Simulation summary

N-type conduction in Al2 Ca1 O7 Sb2 (No. 155) was studied in HSE06 + spin-orbit coupling, where its Seebeck coefficient at 900 K (doping 1e+18 per cm³) equals -702 μV/K, its Seebeck coefficient at 900 K (doping 1e+19 per cm³) equals -504 μV/K, its Seebeck coefficient at 900 K (doping 1e+20 per cm³) equals -306 μV/K and its Seebeck coefficient at 900 K (doping 1e+21 per cm³) equals -113 μV/K. ordered BaSe0.25S0.75 (No. 65) (absolute temperature 300 K) was studied in r2SCAN+rVV10, where its frequency below which heat is carried (50%) equals 38 cm-1 and its frequency below which heat is carried (90%) equals 84 cm-1. Fe1 Ga1 Mg1 O4 (No. 74) (absolute temperature 300 K) was studied in r2SCAN+U, where its frequency below which heat is carried (50%) equals 74 cm-1 and its frequency below which heat is carried (90%) equals 141 cm-1. Within HSE06 + spin-orbit coupling, n-type conduction in F6 Sc1 Tl3 (No. 225) is found to have a Seebeck coefficient at 300 K (doping 1e+18 per cm³) of -600 μV/K, a Seebeck coefficient at 300 K (doping 1e+19 per cm³) of -402 μV/K, a Seebeck coefficient at 300 K (doping 1e+20 per cm³) of -212 μV/K and a Seebeck coefficient at 300 K (doping 1e+21 per cm³) of -63 μV/K. Holes in Ca5 P8 (No. 12) was studied in r2SCAN + spin-orbit coupling, where its highest power factor over relaxation time (300 K) equals 9.2 ×10¹⁰ W/(m K² s), its highest power factor over relaxation time (600 K) equals 21 ×10¹⁰ W/(m K² s) and its highest power factor over relaxation time (900 K) equals 30 ×10¹⁰ W/(m K² s). Within r2SCAN + spin-orbit coupling, holes in BaPd2P4 (I4/mmm) (remark: The undoped crystal's own electrons and holes change the coefficient by 10 μV/K or more up to 10²¹ per cm³ at 300 K, up to 10²¹ at 600 K and up to 10²¹ at 900 K, and the second set's often at heavier doping and lower temperature too. Those values hang on the overlap, and on giving electrons and holes the same relaxation time. r2SCAN can close a real gap. HSE06 gives these bands no gap) is found to have a highest power factor over relaxation time (300 K) of 8.7 ×10¹⁰ W/(m K² s), a highest power factor over relaxation time (600 K) of 20 ×10¹⁰ W/(m K² s) and a highest power factor over relaxation time (900 K) of 26 ×10¹⁰ W/(m K² s). Within r2SCAN+rVV10, Ca2 Sb2 Zn1 (No. 72) (remark: may be too low, without LO-TO splitting) is found to have a highest phonon frequency of 222 cm-1. Sc3 Si5 (No. 43) was studied in r²SCAN, where its superconducting gap equals 0.029 meV, its London penetration depth equals 71 nm, its coherence length equals 2400 nm, its Sommerfeld coefficient with phonon enhancement equals 8.7 mJ/(K² mol of formula units), its states of both spins at Fermi level equals 0.34 per eV per atom and its plasma energy equals 3.2 eV. beta-iron monoboride (No. 62) (absolute temperature 600 K) was studied in r²SCAN, where its median free path (heat carriers) equals 25 nm, its median speed (heat carriers) equals 3.8 km/s and its median lifetime (heat carriers) equals 7.1 ps. Within r²SCAN, wurtzite gallium monophosphide (absolute temperature 300 K) is found to have a lattice thermal conductivity (a) of 110 W/(m K), a lattice thermal conductivity (b) of 110 W/(m K) and a lattice thermal conductivity (c) of 100 W/(m K). When GaP (F-43m) is measured, the thermal conductivity is 100 W/(m K) (300 K) and the thermal conductivity is 110 W/(m K) (298 K, undoped). samarium hydroxysulfate (Sm(SO4)(OH)) (No. 14) was studied in r²SCAN, where its vibrational free energy (50 K) equals 116 meV/atom, its vibrational free energy (100 K) equals 114 meV/atom, its vibrational free energy (200 K) equals 106 meV/atom, its vibrational free energy (298 K) equals 92 meV/atom, its vibrational free energy (600 K) equals 18 meV/atom and its vibrational free energy (1000 K) equals -129 meV/atom. N-type conduction in ordered In0.5Ga0.5As (No. 122) was studied in HSE06 + spin-orbit coupling, where its Seebeck coefficient at 900 K (doping 1e+18 per cm³) equals -268 μV/K and its Seebeck coefficient at 900 K (doping 1e+19 per cm³) equals -116 μV/K.